First-principles data

Ca2MgSi2O7 (space group P-421m); r²SCAN+D3; high-frequency dielectric constant: 2.76
α-Bi2O5Se (space group Aem2, orthorhombic), geometry from r2SCAN plus rVV10 nonlocal correlation; r²SCAN; high-frequency dielectric constant: 4.78
orthorhombic IIn (space group Cmcm, orthorhombic); RPBE (remark: it relaxed far from the starting structure); high-frequency dielectric constant: 4.20 [measured: electronic permittivity = 7.7]
chalcostibite CuS2Sb; PBE+D3; high-frequency dielectric constant: 14.9
rock-salt NaBr (space group Fm-3m); revPBE; high-frequency dielectric constant: 2.70 [measured: electronic permittivity = 2.6 (rocksalt, long-wavelength electronic)]
ZnTa2O6 (space group P42/mnm); r²SCAN+D3; high-frequency dielectric constant: 5.10
rock-salt LiBr (space group Fm-3m); HSE06+D3; high-frequency dielectric constant: 3.38 [measured: electronic permittivity = 3.22 (low temperature)]
BaY2ZnO5 (space group Pnma); HSEsol; high-frequency dielectric constant: 4.02
zircon-type O4VY; r²SCAN; high-frequency dielectric constant: 3.96
X2-O5SiY2 (space group C2/c, monoclinic), structure from r2SCAN relaxation; r²SCAN with independent particles and r²SCAN's gap; high-frequency dielectric constant: 3.35 [measured: electronic permittivity = 3.12 (middle principal value, infrared generalized ellipsometry)]
triclinic BaO7P2Zn (space group P-1, triclinic); HSE06+D3; high-frequency dielectric constant: 2.79
wulfenite (PbMoO4) (space group I41/a), on the r2SCAN structure; r²SCAN with independent particles and HSE06's gap; high-frequency dielectric constant: 5.13